Simulation summary

Calculations on the (10-10) face of Y6MnSn2 in P-62m (20.9-Å-thick slab) with HSE06 yield a density of states within about 0.2 eV of the Fermi energy of 0.458 states/eV per atom, a spin polarisation near the Fermi level of -70.02 % and a max. atomic spin moment m_s of 4.385 Bohr magnetons. Calculations on a neutral Ir vacancy (site 3 of 3) in Sc2Ir3Sn2 in R3m (28-atom cell, from the pure elements) with SevenNet-0 (machine-learned potential) yield an E_f of 0.60 eV. Calculations on La5AgPb3 in P63/mcm with SevenNet-0 (machine-learned potential) yield a stiffness matrix element C44 of 8.57 GPa, a ν_H of 0.404, a longitudinal sound speed in the polycrystalline material of 2.639 km/s, an aggregate shear-wave velocity V_S of 1.058 km/s and a θ_D from elastic constants of 111.7 K. When La5AgPb3 (P63/mcm) is measured, the Debye temperature is 158.3 K (single crystal, calorimetric, T^3 term of the specific heat). Calculations on Ir substituting for Si in alpha-cristobalite SiO2 in P41212 (1 in 8) with HLE17 yield a computed HOMO-LUMO gap of 1.513 eV. Calculations on HfPd8Al2 in Immm with PBEsol yield an average volume per atom of 15.1 Å³ per atom. Calculations on the (101) surface of Sc2Cu2Bi in P4/mbm (6.7 Å film) with r²SCAN yield a work function of 3.11 eV. Calculations on a Zn-for-Mg substitution (ZnMg) in MgSc2CSn in P2/m (1 in every 6 substituted) with PBEsol yield a density of states within about 0.4 eV of the Fermi energy of 0.213 states/eV per atom. With HSE06, we obtain for the (100) face of CrSnO4 in I-4m2 (5.7-Å-thick slab) a total magnetic moment per atom of 0.33 μB/atom. Calculations on a Sb-for-W substitution (SbW) (next to 6 Se) in ordered W0.75Mo0.25Se0.75Te1.25 in P3m1 (1 in every 9 substituted) with rVV10 yield a substitution energy of 2.36 eV. Calculations on the (11-20) face of Ba2PdCuP2 in P-6m2 (4.2-Å-thick slab) with r²SCAN yield a density of states within about 0.2 eV of the Fermi energy of 0.466 states/eV per atom. With PBEsol+DMFT, we obtain for the (001) face of Pt2Ni in I41/amd (11.4-Å-thick slab) a highest long-lived on-site d-electron moment in the paramagnetic (PM) phase of 0.612 Bohr magnetons, a max. instantaneous d moment of 1.078 Bohr magnetons and a quasiparticle mass enhancement factor m*/m_b of 1.597. With PBEsol, we obtain for the (001) face of Sr3Rh4Zn2 in C2/m (8.3-Å-thick slab) a computed band gap of 0.00 eV. With HSE06, we obtain for the neutral Al vacancy (VAl) (next to 4 Sb) in ordered Ga0.5Al0.5As0.5Sb0.5 in P-4m2 (32-site supercell, all Δμ = 0 relative to the elemental phases) (remark: doubtful: it includes the strain energy of another functional's geometry) an E_f of 3.09 eV. Calculations on Rb2PBr5 in I4mm with PET-OMat-S (machine-learned potential) yield a lowest optical-branch frequency at the BZ center (negative for an imaginary mode) of 23.79 cm-1. With PET-MAD-S 1.6 (machine-learned potential), we obtain for the neutral Si vacancy (VSi) (next to 3 Co, 4 Hf, 1 Si and 1 Zr) in Hf2ZrCo2Si3 in Cmcm (48-site supercell, all Δμ = 0 relative to the elemental phases) an E_f of 3.05 eV. With r²SCAN, we obtain for In2AsPS2 in Pm an average volume per atom of 21.5 Å³ per atom. With r2SCAN+SOC, we obtain for the (110) face of Ag3Cu2 in P4/mmm (8.0-Å-thick slab) (remark: doubtful: it includes the strain energy of another functional's geometry) a specific surface energy of 1.18 J/m^2. With r²SCAN, we obtain for a Hf-for-Nb substitution (HfNb) in TiNbSn4 in I4/mcm (1 in every 4 substituted) a lattice parameter a of 6.908 angstrom, a lattice constant c of 11.51 angstrom, a mean dopant-site bond length (CN = 10) of 2.984 angstrom and a relative change in volume per atom of 1.015 %. With r2SCAN+D3(BJ), we obtain for the neutral Se vacancy (VSe) (site 2 of 4) in ordered Ga0.75Al0.25Se in P63mc (48-site supercell, all Δμ = 0 relative to the elemental phases) an E_f of 3.81 eV. With SCAN+rVV10, we obtain for the neutral Se vacancy (VSe) (site 3 of 7) in ordered Sn0.75Ge0.25S0.25Se1.75 in P3m1 (48-site supercell, all Δμ = 0 relative to the elemental phases) (remark: doubtful: it includes the strain energy of another functional's geometry) an E_f of 0.62 eV. With r2SCAN+rVV10, we obtain for neutral interstitial Bi (Bi(i)) in AuCu3Sn2Bi2 in P3m1 (supercell size: 32 atoms) a density of states within about 0.4 eV of the Fermi energy of 0.332 states/eV per atom. Calculations on the (010) face of LaCu2F6 in C2/m (6.1-Å-thick slab) with PBEsol yield a specific surface energy of 0.39 J/m^2. Calculations on Ge substituting for Ga in KGaPo2 in I4/mcm (1 in 8) with HSE06 (remark: doubtful) yield a substitution energy of 1.10 eV. Calculations on MnFe2PdNi2 in P4/mmm with PBEsol yield a total magnetic moment per atom of 1.76 μB/atom. Calculations on ordered Cs0.75K0.25NaSe0.5Te0.5 in I4mm with PBEsol yield a formation energy from the elements of -1.04 eV atom⁻¹. With r2SCAN+D3(BJ), we obtain for ordered Hf0.5Zr0.5S3 in Pm a D_calc of 4.678 g/cm³, an average nearest-neighbour interatomic distance of 2.326 angstrom, a lattice parameter a of 5.110 angstrom, a lattice parameter b of 3.608 angstrom, a lattice constant c of 8.969 angstrom and a ∠(a, c) of the conventional cell of 97.30 degrees. With HSE06, we obtain for a neutral Pt antisite on the Sn site (PtSn) (next to 6 Pd and 3 Pt) in PdPtSn in P31m (supercell size: 27 atoms) a density of states within about 0.4 eV of the Fermi energy of 0.313 states/eV per atom. Calculations on ordered K0.5Na0.5CaBr3 in R3 with r²SCAN yield an isotropic shear modulus μ (Hill approximation) of 8.88 GPa, an isotropic Young's modulus in the Voigt–Reuss–Hill (VRH) scheme of 23.56 GPa, a stiffness matrix element C11 of 34.14 GPa, a stiffness matrix element C12 of 18.05 GPa, a stiffness matrix element C13 of 17.60 GPa and a stiffness matrix element C33 of 30.41 GPa. With r²SCAN, we obtain for Pd5Cu3 in Cmmm a density of states within about 0.4 eV of the Fermi energy of 0.842 states/eV per atom. With r²SCAN, we obtain for a neutral C vacancy (next to 6 Hf) in Hf2Nb2VC5 in R-3m (40-atom cell) a density of states within about 0.4 eV of the Fermi energy of 0.365 states/eV per atom. Calculations on the (11-20) surface of BaSrTe2 in R3m (4.7 Å film) with HISS yield an ionization potential (IP) of 4.90 eV. With TASK, we obtain for the (100) surface of Na5HCl4 in I4/mmm (3.9 Å film) an ionization potential (IP) of 5.59 eV.